First-principles data

formula & symmetry & system & theory & atomic volume [A^3/atom] & experimental value \\
\hline
cubic lead(II) zirconate & Pm-3m, cubic & - & r2SCAN & 14.4 & PbZrO3 (Pbam): volume 14.27 Å³/atom (100 K, diffraction) \\
SnHg4GeSe8 & C2, monoclinic & +3.6% uniaxial strain parallel to [010] & r2SCAN & 28.6 & - \\
Sn2Au3Cu3 & R-3m, rhombohedral & - & PBEsol & 16.5 & - \\
nickel (Ni) & Fm-3m, cubic & - & LDA & 10.0 & volume 10.94 Å³/atom (293 K, diffraction) \\
TiZr3O8 & I4/mmm & at 4 GPa & rigid-ion Morse (force field) & 10.6 & - \\
silver plumbite (Ag2PbO2) & C2/c, monoclinic & -1% uniaxial strain parallel to [100] & PET-MAD-S 1.6 (machine-learned potential) & 17.6 & unstrained Ag2PbO2 (C2/c): volume 17.30 Å³/atom (diffraction) \\
Hf2SrCaO6 & Pmm2, orthorhombic & - & PBE & 14.3 & - \\
ordered Ga0.25Al0.75N & P3m1, trigonal & +0.8% uniaxial strain parallel to [0001] & LAK & 10.9 & - \\
AlGa2InAs4 & R3m, rhombohedral & - & PET-MAD-S 1.6 (machine-learned potential) & 24.2 & - \\
CuNiCo & I4mm, tetragonal & (100) biaxial strain, ε = -1% & EAM (force field) & 11.1 & - \\
HgSiBi2 & P3m1, trigonal & - & PBE & 36.2 & - \\
sinoite (disilicon dinitride oxide) & - & (010) biaxial strain, ε = +3.6% & MACE-MPA-0 (machine-learned potential) & 12.9 & unstrained Si2N2O (Cmc21): volume 11.70 Å³/atom (diffraction) \\
ZrSi3O8 & P3m1, trigonal & - & PBE & 20.2 & - \\
MoTiCN & R3m, rhombohedral & - & r2SCAN & 10.0 & - \\
CoPtSi2 & Pmc21, orthorhombic & +1.2% uniaxial strain parallel to [100] & PET-OMat-S (machine-learned potential) & 13.5 & - \\
K2NiF4-type ZrSr2O4 & - & -0.5% uniaxial strain parallel to [110] & r2SCAN & 15.5 & - \\